Simulation summary

When an YGa2(11-20) slab [P6/mmm, #191] (slab thickness = 12.7 Å) is calculated with optB88-vdW (remark: doubtful: it includes the strain energy of another functional's geometry), the γ_surf is 1.30 J/m².
We ran PET-OMat-S (machine-learned potential) on MgZn4SeTe4 [Imm2, #44] (remark: without LO-TO splitting) and found that its highest optical phonon frequency at Γ is 292 cm^-1.
Experiment gives WMoSe2S2 (alloy, P63/mmc) an optical gap of 1.74 eV (nanostructure, UV-Vis absorbance). When WMoSe2S2 [P3m1, #156] is calculated with GGA-PBE, the calculated width of the largest electronic gap close to EF is 0.505 eV and the calculated E_LUMO − E_HOMO is 0.505 eV.
When AuAlS3 [Cc] is calculated with GGA-PBEsol, the formation enthalpy is -0.44 eV atom⁻¹.